First-principles data

Compound	Space group	Case	Method	Volume per atom [Å^3/atom]	expt.
LiMnPO4	I-4	-	PET-OMat-S (machine-learned potential)	13.0	LiMnPO4 (Pnma): volume = 10.81 Å³/atom (diffraction)
Ba2ZrTiO6	P4/mmm	+1.5% biaxial strain in the (110) plane	SevenNet-0+D3(BJ) (machine-learned potential)	14.3	-
aluminum gallium phosphide AlGaP2	P3m1	-	PBEsol	20.3	-
Ag2FBr	Amm2	at 8 GPa	PBE+D3(BJ)	16.7	-
NiAs-type NbS	P63/mmc	-	WC	15.4	volume = 15.42 Å³/atom (diffraction)
hexagonal CuSe	-	at a pressure of 3 GPa	PET-OMAD-S (machine-learned potential)	18.7	CuSe (P63/mmc) at ambient pressure: volume = 19.31 Å³/atom (diffraction)
WMo	R3	+0.5% uniaxial strain along [1-100]	EAM (force field)	16.6	-
In2GaPAs2	P3m1	-	PBE	26.6	-
strontium manganese titanium selenide SrMnTiSe4	Imma	biaxially strained by -1.5% in the (001) plane	PET-OMat-S (machine-learned potential)	26.0	-
intermetallic Ni3Cu2Al5	P4/mmm	uniaxial [110] strain of -3%	PBEsol	12.1	-
Ru3Ir5	Amm2	+1.2% biaxial strain in the (001) plane	PBEsol	14.0	-
Cd2Hg6S7Se	Cm	-	PBEsol+D3(BJ)	25.2	-
wurtzite AlSb	-	-	MACE-MPA-0 (machine-learned potential)	29.9	AlSb (F-43m): volume = 28.86 Å³/atom (diffraction)
copper gallium chromium selenide CuGaCr2Se6	R3	uniaxial [0001] strain of -0.5%	PBEsol	19.2	-
HfZr4CN4	R3m	-	PET-MAD-S 1.6 (machine-learned potential)	12.3	-
hafnium titanium silicide HfTi3Si4	Pmmm	biaxially strained by +0.5% in the (001) plane	PBE	15.4	-
BaMnF4	Cmc21	spins ferromagnetic	PBE	16.5	BaMnF4 (Cmc21): volume = 15.93 Å³/atom (255 K, diffraction)
Cd3Hg3S5Se	P3m1	-	r2SCAN	26.4	-
rhombohedral Bi2Se3	R-3m	-	PBE+D3	29.0	volume = 28.38 Å³/atom (diffraction)
mercury bismuth iodide Hg2BiI	P3m1	-	SevenNet-0 (machine-learned potential)	35.7	-
W3NbS4Se4	P3m1	-	PBE+D3(BJ)	18.8	-
zinc-blende MnN	-	-	r2SCAN	9.5	-
GeSb2Se4	I-4m2	at a pressure of 6 GPa	PET-OMat-S (machine-learned potential)	24.2	-
β-cristobalite SiO2	Fd-3m	biaxially strained by -2% in the (110) plane	non-SCC DFTB (tight binding)	15.9	unstrained SiO2 (Fd-3m): volume = 15.04 Å³/atom (diffraction)
BaCaTiZrO6	F-43m	-	PBE	13.5	-
hafnium titanium iridium silicide HfTiIr2Si4	Pm	uniaxial [010] strain of -1%	PET-MAD-S 1.6 (machine-learned potential)	14.8	-
Sn2S3Se	Cm	-	LDA	22.4	-
kesterite Cu2ZnSnSe4	-	-	PET-OMAD-S (machine-learned potential)	22.6	Cu2ZnSnSe4 (I-42m): volume = 22.93 Å³/atom (diffraction)
Sr2NBr	R-3m	-	PBE	25.0	volume = 24.37 Å³/atom (diffraction)
indium aluminum gallium antimonide In2AlGaSb4	Pm	-	PET-OMat-S (machine-learned potential)	33.2	-
hafnium oxide Hf8O13	R-3	biaxially strained by +0.8% in the (10-10) plane	PBE	14.3	-
lonsdaleite Ge	-	biaxially strained by +1.2% in the (0001) plane	PBEsol	23.4	unstrained Ge (Fd-3m): volume = 22.63 Å³/atom (diffraction)